Simulation summary

We ran PBE on inverse spinel dicadmium stannate (Imma) and found that its atomic volume is 14.5 Å³/atom. When Cd2SnO4 (Pbam) is measured, the volume is 12.51 Å³/atom (diffraction).